Simulation summary

- NbTiMoSe₆ [P3m1]: r2SCAN+rVV10 (remark: doubtful) largest spin moment on one atom 0.622 μB
- wurtzite InSb [P6₃mc], [0001] axis strained uniaxially by -2.4%: HSE06 hybrid DFT volume 34.6 Å³/atom; vs measured: unstrained InSb (F-43m): volume 33.85 Å³/atom (diffraction)